formula & symmetry & system & theory & remark & result & experiment \\
\hline
rhombohedral Mo$_2$As$_2$O & R$\bar{3}$m, no. 166 & - & BLYP & - & volume per atom 22.0 Å^3/atom & - \\
hexagonal ScGaIn$_2$O$_6$ (scandium gallium indium oxide) & P$\bar{6}$m2, no. 187 & 1/1 superlattice & DFT (PBE) & doubtful: it includes the strain energy of another functional's geometry & enthalpy of formation -2.07 eV atom⁻¹ & - \\
cubic barium metatitanate & Pm$\bar{3}$m, no. 221 & - & rigid-ion Morse (force field) & - & volume per atom 12.8 Å^3/atom & volume 12.87 Å³/atom (diffraction) \\
Sc2InGaAl2N6 & P4mm & 2 + 2 superlattice & PET-OMat-S (machine-learned potential) & - & enthalpy of formation -0.91 eV atom⁻¹ & - \\